[the RPA on the volume (on PBEsol's orbitals)] CsAgCl2 (P4/nmm): V_RPA = 30.88 A^3/atom [measured: CsAgCl2 (Cmcm): volume = 29.84 Å³/atom (diffraction)]